Computed values

- MnPd (Pm-3m): vdW-DF2 spin magnetic moment of Mn 3.85 μB [lab value: MnPd (P4/mmm): ordered moment 4.4 μB (for Mn, neutron diffraction)]
- α-SrTa2O6: RPBE unit-cell edge length a 11.260 angstrom, b lattice parameter 7.760 angstrom, c-axis lattice parameter 5.735 angstrom [lab value: a = 11.013, b = 7.632, c = 5.621 Å (diffraction, on the paper's own axes)]
- half-Heusler TiCoSb: HSE06, corrected for spin-orbit coupling heat of formation -0.5 eV per atom
- Cs2ZnGe3Te8 (P2_12_12_1, #19): DFT (PBE) heat of formation -0.4 eV per atom
- Ni: LAK magnetic moment per atom 0.8 μB/atom [lab value: saturation moment per atom 0.606 μB (at absolute zero)]
- SmAlO3 perovskite: DFT (r2SCAN) unit-cell edge length a 5.291 angstrom, b lattice parameter 7.471 angstrom, c-axis lattice parameter 5.283 angstrom [lab value: a = 5.29, b = 7.474, c = 5.291 Å (diffraction, on the paper's own axes)]
- RbFeMo2O8 (P-3m1, #164): r2SCANh computed direct gap Eg^dir 3.47 eV
- Laves phase RbBi2: LAK longitudinal sound speed 2.34 km/s, transverse sound velocity vt 1.11 km/s, Debye temperature 109 K [lab value: Debye temperature 127 K (single crystal, calorimetric, low-temperature specific heat)]
- γ-CuI (F-43m, #216), geometry: r2SCAN-rVV10: r2SCANh computed bandgap 2.5 eV [lab value: band gap 3.12 eV (zincblende, 4 K, exciton absorption series)]
- Mn2ZnAs2 (P-3m1, #164): DFT (r2SCAN) energy required to separate the solid into free neutral atoms 3.05 eV per atom
- Ni2VGa (Fm-3m): RPBE spin magnetic moment of Ni 0.00 μB, spin magnetic moment of V 0.00 μB
- orthorhombic Co2Si: RPBE heat of formation -0.4 eV per atom [lab value: formation enthalpy -115 kJ/mol (298 K)]
- CeAl2 (Fd-3m, #227): vdW-DF-cx heat of formation -0.4 eV per atom [lab value: formation enthalpy -150 kJ/mol, or -0.5182 eV/atom (powder, 300 K, direct isoperibol calorimetry)]
- rock-salt RbBr: B3LYP modulus of elasticity in shear (isotropic) 6.49 GPa, isotropic Young's modulus 16.4 GPa, ν (polycrystalline) 0.264, C11 26.2 GPa, C12 4.3 GPa, C13 4.3 GPa [lab value: shear modulus 6.46 GPa (NaCl structure, polycrystal, 298 K, Voigt-Reuss-Hill average of single-crystal constants, from single-crystal elastic constants), Young's modulus 17 GPa (polycrystal, 298 K), Poisson's ratio 0.296 (298 K, adiabatic, Hill average of single-crystal elastic constants, ultrasonic), C11 31.52 GPa (cubic, single crystal, 300 K), C12 5 GPa (cubic, single crystal, 300 K)]
- Be4B (P4/nmm): revPBE+D3 average volume per atom 7 Å^3/atom [lab value: volume 8.00 Å³/atom (diffraction)]
- Ni3V2O8 (Cmce, #64): DFT (PBE) magnetic moment per atom 0.2 μB/atom
- FeSi-type MnSi: SCAN magnetic moment per atom 1.0 μB/atom [lab value: saturation moment per atom 0.2 μB (cubic B20, single crystal, SQUID magnetometry)]
- Mn2SiO4 (Pnma): DFT (PBE) average volume per atom 12 Å^3/atom [lab value: volume 11.61 Å³/atom (diffraction)]
- wolframite InTaO4: rVV10 K0 169 GPa [lab value: bulk modulus 179 GPa (wolframite)]
- diaspore (AlO(OH)) (Pnma): PBE+D3 modulus of elasticity in shear (isotropic) 117 GPa, isotropic Young's modulus 281 GPa, ν (polycrystalline) 0.195, C11 330 GPa, C12 89.7 GPa, C13 76.2 GPa [lab value: shear modulus 117.2 GPa (by Brillouin spectroscopy, on a single crystal)]
- paratellurite (TeO2): PBE0 (remark: of the electrons alone, at long wavelengths) n 2.13, optical anisotropy Δn 0.119 [lab value: refractive index 2.26 (at 633 nm), size of the birefringence 0.16 (paratellurite, single crystal, at 589 nm)]
- Li2Pt3B (P4_332, #212): HSE06+D3 heat of formation -0.6 eV per atom
- B1 RbCl: MS2 average volume per atom 36 Å^3/atom [lab value: volume 35.63 Å³/atom (diffraction)]
- IrO2 (P42/mnm): hybrid DFT (HSE06) heat of formation -0.8 eV per atom [lab value: formation enthalpy -250 kJ/mol]
- AlB2-type TaB2: BEEF-vdW unit-cell edge length a 3.100 angstrom, c-axis lattice parameter 3.326 angstrom [lab value: a = 3.06, c = 3.26 Å (diffraction)]
- Zr2InC MAX phase: SCAN modulus of elasticity in shear (isotropic) 89.1 GPa, isotropic Young's modulus 217 GPa, ν (polycrystalline) 0.219, C11 267 GPa, C12 67.7 GPa, C13 65.0 GPa
- CaAl4O7 (C2/c, #15): r2SCAN0 average volume per atom 12 Å^3/atom [lab value: volume 12.32 Å³/atom (diffraction)]
- HfB2O5 (P21/c): DFT (r2SCAN) C44 160 GPa, C66 137 GPa
- Y3Sc2Al3O12 (Ia-3d, #230): DFT (PBEsol) average volume per atom 12 Å^3/atom [lab value: volume 11.55 Å³/atom (diffraction)]
- Ag2GeS3 (Cmc2_1, #36): optB88-vdW average volume per atom 23 Å^3/atom [lab value: volume 22.06 Å³/atom (diffraction)]
- CaB3O3(OH)5·4H2O (P21/c): revPBE+D3 C33 54.4 GPa, C44 20.8 GPa, C66 16.7 GPa
- CsTi3Bi5 (P6/mmm): optB88-vdW average volume per atom 31 Å^3/atom